Calculated properties

Formula; Symmetry; Case; experiment; Functional; Volume [Å³ per atom]
NbCo2Al; P4/mmm; -; -; DFT-PBE; 13
tetragonal WSi2; -; -; volume 13.48 Å³/atom (diffraction); DFT-PBE; 14
antifluorite K2PtCl6; Fm-3m; -; volume 25.24 Å³/atom (120 K, diffraction); PET-OMat-S (machine-learned potential); 28
In3ScO6; R3; (0001)-plane biaxial strain: -1%; -; PET-MAD-S 1.6 (machine-learned potential); 12
Cd2LiGe; F-43m; at 4.5 GPa; -; DFT-r2SCAN; 18
alpha-quartz GeO2; P3121; -; volume 13.54 Å³/atom (298 K, diffraction); PBEsol+D3(BJ); 13
Cd3SbAs; Cmme; at 1.5 GPa; -; DFT-PBEsol; 26
Hf2MoN3; P-3m1; -; -; WC; 11
Cs2ZrBrI5; I4mm; -; -; DFT (LDA); 38
B2 RuAl; -; (001)-plane biaxial strain: -1.2%; unstrained RuAl (Pm-3m): volume 13.39 Å³/atom (diffraction); MACE-MPA-0 (machine-learned potential); 13
β′-AgZn; -; -; volume 15.72 Å³/atom (diffraction); DFT-PBE; 16
VWO5; Pmm2; -; -; PET-OMat-S (machine-learned potential); 13
LiMnAu2; Fm-3m; at 2 GPa; -; RPBE; 16
ordered AlP0.5As0.5; R3m; (0001)-plane biaxial strain: -1.2%; -; DFT-PBEsol; 21
pyrite-type TiO2; Pa-3; -; TiO2 (P42/mnm): volume 10.41 Å³/atom (diffraction); SevenNet-0 (machine-learned potential); 10
ordered Ta0.5Nb0.5N; Pmm2; -; -; DFT-PBEsol; 11
ordered Ge0.25Si0.75; P3m1; (0001)-plane biaxial strain: +3%; -; CHGNet 0.3.0 (machine-learned potential); 22
Sc2Nb2AuCu; Cm; (001)-plane biaxial strain: -0.75%; -; PET-OMAD-S (machine-learned potential); 18
α-Mg3Bi2; P-3m1; -; -; DFT-PBE; 29
ZrNbN2; Pmm2; -; -; DFT-PBEsol; 11
GaBNSb; R3m; at 6 GPa; -; DFT-PBEsol; 14
LiPdGa2; Fm-3m; -; volume 13.87 Å³/atom (diffraction); DFT-PBEsol; 14
Al2Ni; P-3m1; -; -; DFT-PBE; 14
O3-type NaCrS2; R-3m; -; volume 17.77 Å³/atom (300 K, diffraction); DFT-PBEsol; 17
GaBP2; R3m; (0001)-plane biaxial strain: -0.8%; -; PET-OMat-S (machine-learned potential); 16
SrSnNbTiO6; F-43m; at 2.5 GPa; -; CHGNet 0.3.0 (machine-learned potential); 13
AgMgBO3; P6_3/mmc; -; -; DFT (LDA); 10
ordered Sn0.5Si0.5O2; P2_12_12; -; -; rigid-ion Morse (force field); 10
cubic BaTiO3; -; -; volume 13.61 Å³/atom (diffraction); BLYP; 14
full-Heusler TiRu2Al; -; -; -; PET-OMat-S (machine-learned potential); 14
Pt2GeSi; P4/mmm; at 8 GPa; -; DFT-PBE; 15
Ti5SiN8; I-4; -1% uniaxial strain along [100]; -; DFT-PBE; 12